First-principles data

RbMgCl3 (space group Pm-3m), +1% biaxial strain in the (110) plane, other dimensions held; PBEsol+D3 (remark: without LO-TO splitting); ω<sub>max</sub>(Γ) 280 cm⁻¹
LiHBrI (space group Pm); PBEsol (remark: without LO-TO splitting); ω<sub>max</sub>(Γ) 1566 cm⁻¹
InGa3P3As (space group Amm2), +0.5% uniaxial strain along [001]; PBEsol (remark: without LO-TO splitting); ω<sub>max</sub>(Γ) 355 cm⁻¹
vanadium nitride (VN) (space group P-62m), on the lattice of TiN; SevenNet-0 (machine-learned potential) (remark: without LO-TO splitting); ω<sub>max</sub>(Γ) 467 cm⁻¹
cinnabar-type cadmium telluride (space group P3<sub>1</sub>21), -0.5% uniaxial strain along [1-100]; Stillinger-Weber (force field) (remark: without LO-TO splitting); ω<sub>max</sub>(Γ) 143 cm⁻¹; vs experiment: unstrained CdTe (F-43m): highest zone-centre phonon = 141 cm⁻¹ (Raman scattering)
HfFeIrIn (space group F-43m), +2.4% biaxial strain in the (110) plane, other dimensions held; r2SCAN (remark: without LO-TO splitting); ω<sub>max</sub>(Γ) 209 cm⁻¹
VGeP (space group P4/nmm), on the lattice of TaGeP; r2SCAN (remark: without LO-TO splitting); ω<sub>max</sub>(Γ) 340 cm⁻¹
NiAs-type titanium monosulfide, -1.6% biaxial strain in the (10-10) plane; MACE-MPA-0 (machine-learned potential) (remark: without LO-TO splitting); ω<sub>max</sub>(Γ) 357 cm⁻¹
Hf2ZrTiO8 (space group Cmm2), -2.4% biaxial strain in the (001) plane; PBEsol (remark: without LO-TO splitting); ω<sub>max</sub>(Γ) 832 cm⁻¹
Pd5Sn (space group C2/m); PBEsol (remark: without LO-TO splitting); ω<sub>max</sub>(Γ) 220 cm⁻¹
PoO2 (space group Fm-3m), +3% biaxial strain in the (001) plane; r2SCAN (remark: without LO-TO splitting); ω<sub>max</sub>(Γ) 470 cm⁻¹
GaB<sub>4</sub>P<sub>4</sub>Sb (space group Imm2); PET-OMAD-S (machine-learned potential) (remark: without LO-TO splitting); ω<sub>max</sub>(Γ) 728 cm⁻¹
NaInTe<sub>2</sub> (space group P-3m1); PBEsol (remark: without LO-TO splitting); ω<sub>max</sub>(Γ) 175 cm⁻¹
MgZn<sub>2</sub>S<sub>2</sub>Te (space group Imm2), -1.6% uniaxial strain along [100]; PBEsol (remark: without LO-TO splitting); ω<sub>max</sub>(Γ) 346 cm⁻¹
SnZr<sub>2</sub>Se<sub>3</sub>S<sub>3</sub> (space group P1); r2SCAN+D3(BJ) (remark: without LO-TO splitting); ω<sub>max</sub>(Γ) 317 cm⁻¹
ordered Sc<sub>0.4</sub>In<sub>0.4</sub>Al<sub>0.2</sub>N (space group R3m); r2SCAN (remark: without LO-TO splitting); ω<sub>max</sub>(Γ) 679 cm⁻¹
BaMg5P4 (space group P-3m1), +2.25% uniaxial strain along [1-100]; r2SCAN (remark: without LO-TO splitting); ω<sub>max</sub>(Γ) 358 cm⁻¹
LaAuSn (space group P63mc), -1% biaxial strain in the (0001) plane; PET-OMat-S (machine-learned potential) (remark: without LO-TO splitting); ω<sub>max</sub>(Γ) 152 cm⁻¹
Ca<sub>2</sub>PdSe (space group R-3m); PBEsol (remark: without LO-TO splitting); ω<sub>max</sub>(Γ) 244 cm⁻¹
BaMgPd<sub>2</sub>Zn<sub>2</sub> (space group P-3m1), +1% biaxial strain in the (11-20) plane; HSE06 (remark: without LO-TO splitting); ω<sub>max</sub>(Γ) 234 cm⁻¹
TaNb<sub>2</sub>Mo<sub>5</sub> (space group I4/mmm), -1.5% biaxial strain in the (001) plane; PBEsol (remark: without LO-TO splitting); ω<sub>max</sub>(Γ) 268 cm⁻¹
MgYPdGa (space group F-43m); PET-MAD-S 1.6 (machine-learned potential) (remark: without LO-TO splitting); ω<sub>max</sub>(Γ) 225 cm⁻¹
Ag<sub>2</sub>MgSnS<sub>3</sub>Se (space group Cm); PET-OMAD-S+D3(BJ) (machine-learned potential) (remark: without LO-TO splitting); ω<sub>max</sub>(Γ) 355 cm⁻¹
stannite Cu<sub>2</sub>CdSnTe<sub>4</sub>, +1.6% uniaxial strain along [001]; BEEF-vdW (remark: without LO-TO splitting); ω<sub>max</sub>(Γ) 171 cm⁻¹; vs experiment: unstrained Cu2CdSnTe4 (I-42m): highest zone-centre phonon = 196 cm⁻¹ (powder, Raman)
LiYSSe (space group R3m); MACE-MPA-0 (machine-learned potential) (remark: without LO-TO splitting); ω<sub>max</sub>(Γ) 292 cm⁻¹
Li2TiCrS4 (space group P2/m); r2SCAN (remark: without LO-TO splitting); ω<sub>max</sub>(Γ) 360 cm⁻¹
ordered In<sub>0.25</sub>Al<sub>0.75</sub>Sb<sub>0.25</sub>As<sub>0.75</sub> (space group P3m1); PET-OMAD-S (machine-learned potential) (remark: without LO-TO splitting); ω<sub>max</sub>(Γ) 352 cm⁻¹
MgCaZn3Te5 (space group Imm2); r2SCAN (remark: without LO-TO splitting); ω<sub>max</sub>(Γ) 290 cm⁻¹
TaIrGe (space group P-62m); PET-OMat-S (machine-learned potential) (remark: without LO-TO splitting); ω<sub>max</sub>(Γ) 274 cm⁻¹
Pb2CdSnTe4 (space group R3m), +2% uniaxial strain along [0001], other dimensions held; SevenNet-l3i5 (machine-learned potential) (remark: without LO-TO splitting); ω<sub>max</sub>(Γ) 119 cm⁻¹
Co<sub>2</sub>Zn<sub>2</sub>Ge (space group P-3m1); HSE06 (remark: without LO-TO splitting); ω<sub>max</sub>(Γ) 289 cm⁻¹
Li<sub>6</sub>YLuAs<sub>4</sub> (space group C2/m); PET-OMat-S (machine-learned potential) (remark: without LO-TO splitting); ω<sub>max</sub>(Γ) 452 cm⁻¹